First-principles data

ordered Mg0.25Zn0.75O (space group P3m1), (11-20) slab, 8.1 Å thick by vdW-DF-C09 → computed lowest direct bandgap 1.847 eV; vs experiment: Mg0.25Zn0.75O (alloy, P63mc): band gap 3.83 eV (film, optical absorption)
2H-AlP, (10-10) slab, 6.7 Å thick by HSE06 → computed lowest direct bandgap 2.963 eV; vs experiment: bulk AlP (zincblende, F-43m): smallest direct gap 3.63 eV (4 K, optical)
CsCNO (space group Pnma) by PBEsol → computed lowest direct bandgap 4.482 eV
PbCdO2 (space group P2_1/m), (010) slab, 4.0 Å thick by PBEsol → computed lowest direct bandgap 2.488 eV
InScO3 (space group R-3), (0001) slab, 9.5 Å thick by LDA → computed lowest direct bandgap 3.021 eV
Ga3AsSb2 (space group Imm2), (010) slab, 12.9 Å thick by PBE → computed lowest direct bandgap 0.364 eV
AlGa5N6 (space group P31m), (10-10) slab, 14.4 Å thick by HSE06@PBE → computed lowest direct bandgap 3.195 eV
Ag2GeS3 (space group Cmc2_1), (010) slab, 10.4 Å thick by HSE06 → computed lowest direct bandgap 2.072 eV; vs experiment: bulk Ag2GeS3 (Cmc21): smallest direct gap 2.13 eV (powder, UV-vis diffuse reflectance)
galena (PbS) (space group Fm-3m), (110) slab, 8.3 Å thick by HSE06@PBE → computed lowest direct bandgap 1.953 eV; vs experiment: bulk PbS (rocksalt, Fm-3m): smallest direct gap 0.41 eV (300 K)
WMoS4 (space group Pmma) by LDA → computed lowest direct bandgap 1.387 eV; vs experiment: Mo0.5W0.5S2 (alloy, P63/mmc): smallest direct gap 1.86 eV (300 K, A exciton transition energy, exciton binding not added)
ZnSiN2 (space group P3m1), (11-20) surface, 4.6 Å film by HSE06@PBE → computed lowest direct bandgap 2.460 eV
alpha-LiSiNO, (100) slab, 13.1 Å thick by PBE → computed lowest direct bandgap 3.707 eV